First-principles data

Al₂ZnW (I-4m2, #119) by PET-OMAD-S (machine-learned potential) -> frequency of the lowest Γ-point optical mode (negative values denote imaginary frequencies) 143.0 cm⁻¹
AlFe₂Ta (P4/mmm, #123) by GGA-PBEsol -> isotropic shear modulus μ (Hill approximation) 123.7 GPa, E_VRH 313.2 GPa, C11 399.7 GPa, C12 156.3 GPa, C13 120.5 GPa, C33 414.0 GPa
Fe3RhPt2 (P3m1) by MACE-MPA-0 (machine-learned potential) -> C44 31.19 GPa, νH 0.364, longitudinal acoustic velocity (polycrystalline average) 4.280 km s⁻¹, aggregate shear-wave velocity VS 1.978 km s⁻¹, Debye temperature ΘD from the average sound velocity 276.3 K
AcLi₂NaSb₂ (P-3m1, #164) by mBEEF -> volume per atom 25.3 A^3/atom
H4GeNCl3 (R3), on the lattice of H4SnNCl3 by rev-vdW-DF2 -> isotropic shear modulus μ (Hill approximation) 4.11 GPa, E_VRH 9.89 GPa, C11 14.96 GPa, C12 5.92 GPa, C13 2.30 GPa
Ta12CoRh3 (Fm-3) by GGA-PBEsol -> volume per atom 16.5 A^3/atom
HfWSe4 (P2/m), +0.75% biaxial strain in the (001) plane by HSE06 -> average DOS within approximately ±0.2 eV of the Fermi level 0.437 states/eV per atom
Cr₅B₃ (I4/mcm, #140), +0.75% biaxial strain in the (001) plane by SCAN+rVV10 -> volume per atom 9.0 A^3/atom; vs lab value: unstrained Cr5B3 (I4/mcm): volume = 9.18 Å³/atom (diffraction)
B2 CoAl (Pm-3m) by GGA-PBEsol -> νH 0.246, longitudinal acoustic velocity (polycrystalline average) 7.481 km s⁻¹, aggregate shear-wave velocity VS 4.343 km s⁻¹, Debye temperature ΘD from the average sound velocity 641.0 K; vs lab value: Debye temperature = 630 K (calorimetric, adiabatic low-temperature calorimetry)
RuNi3Cu4 (P-4m2) by r²SCAN (remark: doubtful) -> formation enthalpy 0.13 eV/atom
Li8Ge (I4/mmm) by GGA-PBEsol -> average DOS within approximately ±0.2 eV of the Fermi level 0.334 states/eV per atom, C11 39.89 GPa, C12 6.53 GPa, C13 8.23 GPa, C33 53.55 GPa, C44 13.14 GPa
Ga₄B₂N₄AsP (Cm, #8) by r²SCAN -> formation enthalpy -0.43 eV/atom
COS (carbon oxysulfide) (R3m, #160) by HSE06+D3 -> lattice constant a 6.357 Å, length of lattice vector c 5.886 Å, D_calc 1.453 g/cm3, average nearest-neighbor distance 1.290 Å, smallest first-neighbour distance of oxygen 1.162 Å, longest O bond length in the first coordination shell 1.162 Å; vs lab value: a = 6.21, c = 5.87 Å (F0_2, below 135 K)
InScSi₂O₇ (Imma, #74), -1% biaxial strain in the (001) plane by r²SCAN -> longest Si bond length in the first coordination shell 1.792 Å, (001) out-of-plane strain 0.604 %
Mg2V2O7 (P-1), +3% biaxial strain in the (001) plane by PET-OMAD-S (machine-learned potential) -> volume per atom 12.5 A^3/atom; vs lab value: unstrained Mg2V2O7 (P-1): volume = 12.13 Å³/atom (diffraction)
Ga₃InP₄ (P3m1, #156) by DD-RSH-CAM -> calculated Eg 1.69 eV